Computed values

* CdZnTe2 (R3m), In substituting for Zn, 1 in 7: r²SCAN (remark: doubtful) substitutional energy 0.8 eV
* WSe2 (P-6m2), Ta substituting for W (site 1 of 3), 1 in 12: PBEsol (remark: doubtful) M_tot per cell 0.000 μ_B, largest on-site spin moment 0.000 μ_B
* Sc₃CuZnCd₂Si₂ (Amm2, #38): WC (remark: doubtful: it includes the strain energy of another functional's geometry) mixing enthalpy with respect to P6̄2m Sc₃CuZn₃Si₂ and P6̄2m Sc₃CuCd₃Si₂ 3.542 meV per atom
* CdSO4 (Cmcm), N substituting for O (2-fold site), 1 in 24: EV93 M_tot per cell 1.002 μ_B, largest on-site spin moment 0.539 μ_B
* CrNi₁₄Ga (P4/mmm, #123), neutral vacant Ni site (site 3 of 5), 32-atom supercell: GAM DOS within ~0.4 eV of EF 1.391 states/eV per atom, spin polarization P close to the Fermi level -46.59 %, M_tot per cell 19.64 μ_B, largest on-site spin moment 2.676 μ_B
* Bi4As3 (R-3m), Pb substituting for Bi (3-fold site), 1 in 16: PBEsol substitutional energy -0.1 eV
* In₄AlP₄Sb (I4̄m2, #119), Ge substitutional on P (next to 4 In), 1/12 substitution: HSE06 (remark: doubtful: it includes the strain energy of another functional's geometry) substitutional energy 1.4 eV
* NbS₃-I (P1̄, #2), vanadium substitutional on Nb (site 1 of 2), 1/8 substitution: HSEsol computed widest gap in the density of states around EF 1.058 eV, computed E_LUMO − E_HOMO 1.058 eV [experiment: undoped NbS3 (P-1): band gap 1.0 eV (photoconduction edge)]
* AgBC₄N₄ (P4̄3m, #215), Co substitutional on Ag, 1/4 substitution: r2SCAN+rVV10 M_tot per cell 2 μ_B, largest on-site spin moment 1.975 μ_B
* Cu₃Si (C2/m, #12), neutral vacant Cu site (site 2 of 3), 32-atom cell, Cu-rich growth conditions: r²SCAN formation enthalpy 0.7 eV
* CsMnAs (P4/nmm, #129), Sb substitutional on Mn, 1/8 substitution: HSE06 largest on-site spin moment 4.220 μ_B
* La₂Co₄Ge₃P (P4mm, #99), K substitutional on La (next to 8 Co, 6 Ge, 4 La and 4 P), 1/6 substitution: r²SCAN (remark: doubtful) DOS within ~0.4 eV of EF 0.598 states/eV per atom, spin polarization P close to the Fermi level 8.76 %, M_tot per cell 6.511 μ_B, largest on-site spin moment 1.029 μ_B